First-principles data

Compound; Symmetry; Case; measured; Functional; Volume per atom [Å3/atom]
wurtzite zinc selenide; P63mc; +2% equibiaxial strain in (0001); unstrained ZnSe (P63mc): volume 22.39 Å³/atom (diffraction); PET-MAD-S 1.6 (machine-learned potential); 23